DFT (LDA) run on hcp Ni in P63/mmc, -2% biaxial strain in the (10-10) plane finished: mean atomic volume = 9.9 Å^3/atom [measured: unstrained Ni (Fm-3m): volume = 10.94 Å³/atom (293 K, diffraction)]
MACE-MPA-0 (machine-learned potential) run on MnSiAl2 in #139 finished: mean atomic volume = 13.0 Å^3/atom
PET-MAD-S 1.6+D3(BJ) (machine-learned potential) run on C26H10F4S4 in #14, at 1.5 GPa finished: mean atomic volume = 10.4 Å^3/atom [measured: C26H10F4S4 (P21/c) at ambient pressure: volume = 11.46 Å³/atom (113 K, diffraction)]
DFT-r2SCAN run on karrooite (magnesium dititanate) in #63, +0.8% (010) biaxial strain finished: mean atomic volume = 11.5 Å^3/atom [measured: unstrained MgTi2O5 (Cmcm): volume = 11.37 Å³/atom (diffraction)]
EAM (force field) run on Ti7W5 in #65, -3% (001) biaxial strain finished: mean atomic volume = 16.4 Å^3/atom
DFT-r2SCAN run on sodium monoxide (Na2O) in #164 finished: mean atomic volume = 18.5 Å^3/atom [measured: Na2O (Fm-3m): volume = 14.25 Å³/atom (diffraction)]
N12 run on Ba2Mg2Sb2O in #139 finished: mean atomic volume = 26.5 Å^3/atom
N12 run on YPo in #194 finished: mean atomic volume = 30.7 Å^3/atom [measured: YPo (Fm-3m): volume = 30.53 Å³/atom (diffraction)]
DFT-r2SCAN run on Ti3Ru3IrPt2Sn3 in Imm2, +1.5% uniaxial strain along [100] finished: mean atomic volume = 15.9 Å^3/atom
DFT-HSE06 run on ordered Si0.5Ge0.5O2 in #82 finished: mean atomic volume = 15.8 Å^3/atom
DFT-r2SCAN run on TiAlB4 in #191, -1.5% (11-20) biaxial strain finished: mean atomic volume = 8.3 Å^3/atom
SevenNet-l3i5 (machine-learned potential) run on CuAuSn8 in #21, +0.8% (010) biaxial strain finished: mean atomic volume = 25.6 Å^3/atom
DFT-PBEsol run on YScSe in P4/nmm finished: mean atomic volume = 21.1 Å^3/atom
DFT (LDA) run on silicon monotelluride (SiTe) in #186 finished: mean atomic volume = 29.1 Å^3/atom
OFR2 run on In2Al4As5Bi in #156 finished: mean atomic volume = 25.8 Å^3/atom
DFT-PBEsol run on ordered In0.5Al0.25Ga0.25Se in #1, -0.8% (010) biaxial strain finished: mean atomic volume = 25.5 Å^3/atom
DFT-r2SCAN run on Au4GeSb3 in #221 finished: mean atomic volume = 22.4 Å^3/atom
DFT-r2SCAN run on ScPd2 in Fd-3m (remark: doubtful: two programs disagree under PBEsol) finished: mean atomic volume = 17.2 Å^3/atom
DFT-PBEsol run on β-zirconium monosilicide, under uniaxial strain of +0.75% in the [100] direction finished: mean atomic volume = 17.3 Å^3/atom [measured: unstrained ZrSi (Cmcm): volume = 17.49 Å³/atom (diffraction)]
DFT-r2SCAN run on Sc5Ge3 in #193, under uniaxial strain of +1.6% in the [1-100] direction finished: mean atomic volume = 20.3 Å^3/atom
SevenNet-l3i5 (machine-learned potential) run on ZrV2NiSi2 in #166 (remark: doubtful: it relaxed to a cell whose proportions differ from the given one's by over 8%) finished: mean atomic volume = 16.3 Å^3/atom
rVV10 run on Ge2Sn3ZnO6 in #99, at 2 GPa finished: mean atomic volume = 16.0 Å^3/atom
r2SCAN-L run on Heusler Co2MnGa finished: mean atomic volume = 11.5 Å^3/atom
EAM (force field) run on FeCoPtPd in Pmmm finished: mean atomic volume = 13.0 Å^3/atom
DFT-PBEsol run on Ag6SeO6 in #148, +1% (11-20) biaxial strain finished: mean atomic volume = 13.5 Å^3/atom
DFT-r2SCAN run on ordered Co2Si0.5Ge0.5 in #31 finished: mean atomic volume = 10.9 Å^3/atom
PET-MAD-S 1.6 (machine-learned potential) run on Nb6Cr in #12, +3% (010) biaxial strain finished: mean atomic volume = 17.8 Å^3/atom
HISS run on AsAl3N3Sb in Cm finished: mean atomic volume = 18.9 Å^3/atom
DFT-PBEsol run on YAuSn2S4 in #10 finished: mean atomic volume = 22.1 Å^3/atom
Stillinger-Weber (force field) run on wurtzite ZnSe in P63mc, -1.5% uniaxial strain along [1-100] finished: mean atomic volume = 22.6 Å^3/atom [measured: unstrained ZnSe (P63mc): volume = 22.39 Å³/atom (diffraction)]
MACE-MPA-0 (machine-learned potential) run on ReRh5Ni2 in #139, at 8 GPa finished: mean atomic volume = 13.2 Å^3/atom
MACE-MPA-0+D3(BJ) (machine-learned potential) run on hexaiodobenzene (periodobenzene) finished: mean atomic volume = 24.9 Å^3/atom [measured: volume = 25.07 Å³/atom (100 K, diffraction)]